compound, symmetry, case, observed, method, remark, V/N [Å³/atom]
intermetallic Ni2AuAl, No. 123, -, -, DFT-PBEsol, -, 13
TiNbN (titanium niobium nitride), No. 129, -, -, optB86b-vdW, -, 13
intermetallic BaIn2, No. 74, (001) plane strained biaxially by +0.75%, -, DFT-r2SCAN, -, 33
intermetallic Ta6NiPt3, No. 38, (100) plane strained biaxially by +1.5%, -, DFT-r2SCAN, -, 17
intermetallic NbIrPb, No. 216, -, -, WC, -, 20
CaZrN2 (calcium zirconium nitride), No. 166, under 4 GPa pressure, -, DFT-r2SCAN, -, 13
intermetallic Rh3CuGa2, No. 164, -, -, DFT-HSE06, -, 13
Zn3PbSe3Te, No. 160, -, -, r²SCAN+rVV10, -, 27
tetragonal BaNi2As2, I4/mmm, -, -, rSCAN, -, 20
Au2Ca2AsSb, No. 156, -, -, PET-MAD-S 1.6 (machine-learned potential), -, 24
CdAs2 (cadmium arsenide), No. 98, under 4.5 GPa pressure, -, DFT (LDA), -, 22
Sn2HfS4Se2, No. 164, -, -, PET-OMat-S+D3(BJ) (machine-learned potential), -, 23
anti-CdI2-type Ti2O, P-3m1, -, -, DFT-r2SCAN, -, 12
intermetallic CaMgAl, No. 129, under 2 GPa pressure, -, DFT-r2SCAN, -, 25
AgScSe2 (silver scandium selenide), No. 166, -, -, DFT-r2SCAN, -, 26
Cd2GeS4, No. 121, -, -, r²SCAN+rVV10, -, 25
eta-Sn4Au, No. 68, -1.6% [001] uniaxial strain, unstrained Sn4Au (Aea2): volume 24.84 Å³/atom (diffraction), r²SCAN+SOC, -, 25
VGeO4, I-4, -2% uniaxial strain along [001], -, DFT-HSE06, -, 18
InSnSe3 (indium tin selenide), No. 162, -, -, DFT (LDA), -, 27
CaBi2SnO6 (calcium bismuth tin oxide), No. 146, -, -, SCAN+rVV10, -, 15
TlPbI3 (thallium lead iodide), No. 148, -, TlPbI3 (Cmcm): volume 40.81 Å³/atom (diffraction), PET-OMat-S (machine-learned potential), -, 49
HfTiSn2C4, P3m1, -1% biaxial strain in the (11-20) plane, -, PET-OMAD-S (machine-learned potential), -, 15
CrBiO4 (chromium bismuth oxide), No. 15, -, -, DFT-PBEsol, doubtful: it relaxed to a cell whose proportions differ from the given one's by over 8%, 12
SrGe2Se3, No. 164, -, -, M06-SX, -, 25